First-principles data

compound, space group, case, experiment, theory, remark, result
monoclinic Ca₃Co₄Ga₂, "C2/m, no. 12", "(001)-oriented surface, 7.7 Å film", -, DFT (PBEsol), -, magnetic moment per atom 0.4 μ_B/atom
trigonal Pt₄S₃Se₇Ti, "P3m1, no. 156", -, -, r2SCAN meta-GGA, "doubtful: the average over energy may be far from the value at the Fermi level itself, and can even change the other way", electronic density of states near the Fermi level (within about 0.4 eV) 0.195 states/eV per atom
tetragonal BiIn₂Sb, "I4̄2d, no. 122", -, -, r2SCAN meta-GGA, -, heat of formation -0.2 eV/atom
Al₂Ba₃Sn₂, -, "slab cut parallel to the (100) plane, about 11 Å thick, with In for the outermost Al", -, DFT (PBEsol), -, mean nearest-neighbour (NN) spacing 3.086 Å; out-of-plane distance between the outermost atoms 9.828 Å; substituent–host nearest-neighbor distance in the film 2.962 Å
tetragonal AgPtSr₄, "P4/mmm, no. 123", -, -, SG4, -, electronic density of states near the Fermi level (within about 0.4 eV) 0.632 states/eV per atom
orthorhombic Co₃FePd, "Cmcm, no. 63", -, -, HSE06 hybrid DFT, doubtful: it includes the strain energy of another functional's geometry, heat of formation -0.1 eV/atom
tetragonal Ag₂RuV, "P4/nmm, no. 129", -, -, PET-OMAD-S (machine-learned potential), -, bulk modulus B 144 GPa
rhombohedral KLaS₂, "R3̄m, no. 166", "(112̄0)-oriented surface, 10.6 Å film", "KLaS2 (R-3m): band gap = 3.82 eV (doped, band edge in photoluminescence excitation)", HSE12s, -, calculated band-gap energy 3.0 eV